First-principles data

- LaPt2Si2 [P4/nmm]: DFT-PBE lattice constant a 4.323 Å, lattice constant c 9.887 Å [measured: a = 4.291, c = 9.836 Å (polycrystal, 295 K, powder X-ray diffraction)]
- Ni2GeSi(100) surface [Pmn21], 10.2 Å thin film: optB88-vdW density of states within about 0.2 eV of the Fermi level 0.399 states/eV per atom
- AlB2-type magnesium diboride [P6/mmm], neutral hydrogen interstitial defect, 24-atom supercell, B-rich conditions: r2SCAN+rVV10 (remark: doubtful: it includes the strain energy of another functional's geometry) defect formation energy 0.8 eV
- AlInGa10Te10Se2, two-dimensional crystal: PET-OMAD-S+D3(BJ) (machine-learned potential) energy of mixing from InGa5Te5Se and AlGa5Te5Se as such sheets 0.028 meV/atom
- Mg3CdO4 [Pm-3m]: DFT-r2SCAN theoretical band gap 1.8 eV
- CsRbLiInCl6 [F-43m], indium-site cadmium, 1 in every 4 substituted: DFT-PBEsol lattice constant a 10.17 Å, mean distance from the doped site to its 6 nearest neighbours 2.611 Å, change in volume per atom 0.286 %
- calcium subnitride (Ca2N) [R-3m]: DFT-r2SCAN density of states within about 0.4 eV of the Fermi level 0.272 states/eV per atom
- WMoTe4 [Cm]: r2SCAN+rVV10 theoretical band gap 1.0 eV
- Mn3Ir(10-10) surface [P63/mmc], 13.4 Å thin film: DFT-PBE (remark: doubtful) surface energy 2.7 J/m²
- dilithium oxide (Li2O) [R-3m], neutral lithium vacancy defect, +1.6% biaxial (111) strain, 24-atom supercell, O-rich conditions: DFT-PBEsol defect formation energy 0.9 eV
- Li4Cd2SnGeS8 [Pm]: DFT-PBEsol volume 22 Å³ per atom
- β-NiMn(110) surface, 6.1 Å thin film: DFT-PBEsol work function 4.7 eV
- Li2TaNbO6 [R3], neutral lithium on the niobium site, 40 atoms/cell: DFT-PBE (remark: doubtful: the run may have ended in a false, metastable or unconverged electronic or spin state) net spin moment of the cell 0.003 μB, largest spin moment on one atom 0.000 μB
- WTaS2Se2 [P-6m2]: PBE+D3(BJ) lattice constant a 3.290 Å, lattice constant c 12.33 Å
- Zr3Ge3N8 [R-3m], zirconium-site niobium (4-fold site), doped with 16.7% niobium: RPBE theoretical widest gap near the Fermi level 1.273 eV, theoretical gap between filled and empty levels 0.000 eV
- AlNbO4 [Pbcn], (010) surface, 16.9 Å film: r2SCAN+D3(BJ) (remark: doubtful: it includes the strain energy of another functional's geometry) surface energy 1.5 J/m²
- HfTiO4 [C2/m], (001) surface, 7.2 Å film: DFT-r2SCAN (remark: doubtful: it includes the strain energy of another functional's geometry) surface energy 1.6 J/m²
- LiMnAs [P4/nmm]: DFT-r2SCAN density of states within about 0.4 eV of the Fermi level 0.031 states/eV per atom, largest spin moment on one atom 3.784 μB [measured: ordered moment 3.72 μB (tetragonal, antiferromagnetic, for Mn, 1.6 K, neutron powder diffraction)]
- Sn2GeSi [P-4m2], silicon-site cobalt, 1 in every 8 substituted: DFT-PBEsol lattice constant a 4.274 Å, lattice constant c 6.014 Å, mean distance from the doped site to its 4 nearest neighbours 2.460 Å, change in volume per atom -0.993 %
- NiAl7 [P-6m2], (11-20) surface, 4.2 Å film: DFT-PBE (remark: doubtful) density of states within about 0.2 eV of the Fermi level 0.438 states/eV per atom
- MgZnIn4S8 [F-43m]: PBEsol+D3(BJ) (remark: doubtful) hole mass (harmonic mean over directions) 1.022 m_e
- TaN [P63/mmc]: DFT-PBEsol density of states within about 0.2 eV of the Fermi level 0.252 states/eV per atom, mean Fermi velocity 4.913 10⁵ m/s
- Li [Im-3m], Zr substituting for Li, 1 in 54: DFT-r2SCAN mean distance from the doped site to its 8 nearest neighbours 3.048 Å, change in volume per atom -0.892 %
- cuprous hydride (CuH) [P63mc], (10-10) slab, 7.3 Å thin film: DFT-PBE electron affinity 4.0 eV
- Y2AlSi2 [C2/m], biaxially strained by +1.5% in the (001) plane: DFT-PBE density of states within about 0.4 eV of the Fermi level 0.432 states/eV per atom
- TaMo3S8 [Pmm2], neutral molybdenum vacancy defect (site 3 of 3), 24 atoms/cell: DFT (LDA) density of states within about 0.4 eV of the Fermi level 0.258 states/eV per atom
- wurtzite lithium iodide(10-10) surface, 7.9 Å thin film: DFT-HSE06 electron affinity 1.9 eV [measured: LiI (Fm-3m): electron affinity 1.4 eV]
- KBe2BO3F2 [R32], neutral potassium vacancy defect, 36 atoms/cell: DFT-r2SCAN net spin moment of the cell 1 μB, largest spin moment on one atom 0.101 μB
- CuGaBr4 [P2/m], sheet, 2 layers: PBE+D3(BJ) ionization potential 5.2 eV
- IrRh2Al3 [Cmmm]: DFT (LDA) (remark: doubtful) density of states within about 0.4 eV of the Fermi level 0.282 states/eV per atom
- LuGa3(111) surface [Pm-3m], 12.0 Å thin film: DFT-PBEsol work function 4.2 eV
- MnZnCoGaN [Pmmm]: DFT-PBE theoretical band gap 0.0 eV